Crystal; Symmetry; System; Theory; Remark; Calculated minimum direct band gap [eV]; experimental value
GeBiSbTe4; R-3m; ε_[1-100] = +2%, uniaxial; HSE03; -; 0.542; unstrained GeBiSbTe4 (trigonal, R-3m): band gap = 0.2 eV
ScTlS2; P63/mmc; -; B3LYP; -; 3.054; -
Li2TaNbS6; R3; (0001) plane strained biaxially by -2%; HSE06@PBE; -; 1.740; -
Zr2P2ClBr; -; nanosheet, both in-plane lattice constants changed by +1%; HSE06; doubtful: the step to a band edge, which was taken from another method's bands, may not hold here; 1.552; -
YGe2SbTe5; P3m1; at 4 GPa; rev-vdW-DF2; -; 0.325; -
B6N5P; Cm; -; PBE; -; 2.083; -
h-BN; -; ε_[11-20] = +1.6%, uniaxial; LDA; -; 3.129; BN (hexagonal (layered), P63/mmc): smallest direct gap = 6.42 eV (film, 300 K, photocurrent excitation spectroscopy)
SnGe4Si; Imm2; (001) plane strained biaxially by +2%; HSE06; -; 0.215; -